Simulation summary

| Compound | Symmetry | Case | Method | Remark | Result | measured |
|---|---|---|---|---|---|---|
| ZrN (zirconium nitride) | Fm-3m | using the TiN cell parameters | LAK | - | density of electronic states g(E) within roughly 0.2 eV on either side of the Fermi level 0.257 states/eV per atom; average electron speed at the Fermi level 12.35 10⁵ m/s | - |
| NiTi2 | Fm-3m | - | PET-OMat-S (machine-learned potential) | - | B0 116 GPa | - |
| calcite-type GaBO3 | R-3c | - | LDA | - | Voigt–Reuss–Hill shear modulus 114.9 GPa; modulus of elasticity (Hill average) 293.2 GPa; elastic modulus C11 455.5 GPa; elastic modulus C12 168.6 GPa; elastic modulus C13 124.2 GPa | - |
| Al2SeS | R3m | - | r²SCAN+D3(BJ) | - | heat of formation -0.92 eV atom⁻¹ | - |
| WMo3O12 | Pm | +4.5% biaxial strain in the (001) plane, other dimensions held | HSE06@PBE | - | calculated band-gap energy 3.56 eV | - |
| SrCaTa2O6 | Imm2 | under biaxial strain of -2.4% in the (001) plane | PBEsol | - | density of electronic states g(E) within roughly 0.2 eV on either side of the Fermi level 0.276 states/eV per atom; strain energy 13.07 meV per atom; direction-averaged in-plane stress σip (positive for tension) -6.875 GPa | - |
| ScB3O6 | C2 | - | HSE06 | - | calculated band-gap energy 6.18 eV | - |
| InScSe3 | P63/mmc | - | MACE-MPA-0 (machine-learned potential) | - | frequency of the lowest Γ-point optical mode (negative values denote imaginary frequencies) 31.50 cm-1 | - |
| VGeSn | Fdd2 | - | PBEsol | - | magnetic moment per atom 0.24 μB/atom | - |
| β-NaFeO2-type zinc germanium nitride | - | +4.5% biaxial strain in (001), no Poisson relaxation | PBEsol | - | effective mass of electrons 0.14 m_0 | - |
| ε-tantalum nitride | P-62m | - | LAK | - | density of electronic states g(E) within roughly 0.2 eV on either side of the Fermi level 0.074 states/eV per atom | - |
| Si5CGe4 | Imm2 | - | GFN1-xTB (tight binding) | - | frequency of the lowest Γ-point optical mode (negative values denote imaginary frequencies) 74.20 cm-1 | - |
| Mo3Mn3Pt2 | P-6m2 | uniaxial [1-100] strain of +1.6% | PBEsol | - | mean ε_trans -0.461 % | - |
| Fe2Ni | P-3m1 | under biaxial strain of +1% in the (0001) plane | EAM (force field) | - | average volume per atom 11.6 Å³/atom | - |
| InGaAl2O6 | R3 | uniaxial [11-20] strain of -1.5% | PBE | - | length of lattice vector a 5.073 Å; c lattice constant 13.53 Å; volumetric mass density 5.584 g/cm³; avg. NN distance rNN 1.917 Å; distance from gallium to the closest atom in its first coordination shell 1.959 Å; distance from Ga to its farthest first-shell neighbor 2.108 Å | - |
| LaAlTa2S8 | Cm | under biaxial strain of -2% in the (001) plane | PBE | - | average volume per atom 23.6 Å³/atom | - |
| SnMgO2 | - | two-dimensional structure, uniaxial strain εxx = -3%, x ∥ shortest lattice vector | optB88-vdW | doubtful | E_vac − E_CBM 1.68 eV | - |
| rhombohedral bismuth | R-3m | under biaxial strain of -0.5% in the (0001) plane | vdW-DF | - | density of electronic states g(E) within roughly 0.2 eV on either side of the Fermi level 0.111 states/eV per atom; strain energy 0.331 meV per atom; direction-averaged in-plane stress σip (positive for tension) -0.257 GPa | - |
| WCrO6 | Pmm2 | using the WMoO6 cell parameters | PBEsol | doubtful | density of electronic states g(E) within roughly 0.2 eV on either side of the Fermi level 0.192 states/eV per atom | - |
| Ti3WNi2Al6 | P2/m | - | PET-OMat-S (machine-learned potential) | - | Voigt–Reuss–Hill shear modulus 58.33 GPa; modulus of elasticity (Hill average) 152.9 GPa | - |
| YGaAlN3 | Imm2 | under biaxial strain of +1.6% in the (001) plane | PET-OMat-S (machine-learned potential) | - | average volume per atom 11.4 Å³/atom | - |
| Zn4S3Te | Cm | - | GLLB-SC | - | effective mass of electrons 0.18 m_0 | - |
| K2TaNbO6 | P4/mmm | - | LAK | - | relative total energy (Amm2 phase taken as zero) 7.41 meV per atom | - |
| SnMoSe4 | P-6m2 | - | PBE+D3(BJ) | - | ρλ product along [001] 180.8 10⁻¹⁶ Ω m² | - |
| YZnPb | Imma | - | r2SCAN | - | density of electronic states g(E) within roughly 0.2 eV on either side of the Fermi level 0.642 states/eV per atom | - |
| Bi2MnAlO6 | R3 | - | PBEsol | - | density of electronic states g(E) within roughly 0.2 eV on either side of the Fermi level 0.296 states/eV per atom; spin polarization near the Fermi level 100 %; maximum atom-resolved spin moment 3.565 μ_B | - |
| Ru | Fm-3m | - | PBE | - | average volume per atom 13.8 Å³/atom | Ru (P63/mmc): volume 13.57 Å³/atom (diffraction) |
| Ni2HgSe3 | P-3m1 | - | PBE | - | average volume per atom 19.7 Å³/atom | - |
| Ru2CoNi | P2/m | using the Fe2CoNi cell parameters | PBEsol | - | magnetic moment per atom 0.23 μB/atom | - |
| LiC | Immm | +1.5% biaxial strain in the (001) plane | MACE-MPA-0 (machine-learned potential) | - | frequency of the lowest Γ-point optical mode (negative values denote imaginary frequencies) 263.1 cm-1 | - |
| ottemannite tin sesquisulfide | Pnma | strained +2.25% in shear between [010] and [001] | HSE06 | - | calculated lowest direct bandgap 1.165 eV | - |
| Cs2PtH3F3 | Fmm2 | - | r²SCAN+D3(BJ)+SOC | doubtful: it includes the strain energy of another functional's geometry | heat of formation -1.48 eV atom⁻¹ | - |